| Compound | Symmetry | Case | Functional | Volume [Å^3/atom] | lab value |
|---|---|---|---|---|---|
| ordered In2.5Ga0.5Te4 | I-4, tetragonal | at 1 GPa | r2SCAN meta-GGA | 32 | - |
| CrV2MoN4 | P-3m1, trigonal | +2% biaxial strain in the (0001) plane | PET-OMAD-S (machine-learned potential) | 9 | - |
| V3Co7 | C2/m, monoclinic | +0.5% biaxial strain in the (100) plane | DFT (PBEsol) | 11 | - |
| Mn3Sn2S2 | R-3m | - | DFT (PBEsol) | 16 | - |
| MgCd2P2 | P-3m1 | - | DFT (PBEsol) | 20 | - |
| rocksalt PuSb | - | +0.75% biaxial strain in the (001) plane | DFT-LDA | 29 | unstrained PuSb (Fm-3m): volume = 30.15 Å³/atom (diffraction) |
| C16H11ClO | P1 | +1% biaxial strain in the (001) plane | rVV10 | 10 | unstrained C16H11ClO (P1): volume = 10.22 Å³/atom (100 K, diffraction) |
| CrIr3Ru2 | Amm2, orthorhombic | -1% uniaxial strain along [010] | DFT (PBEsol) | 13 | - |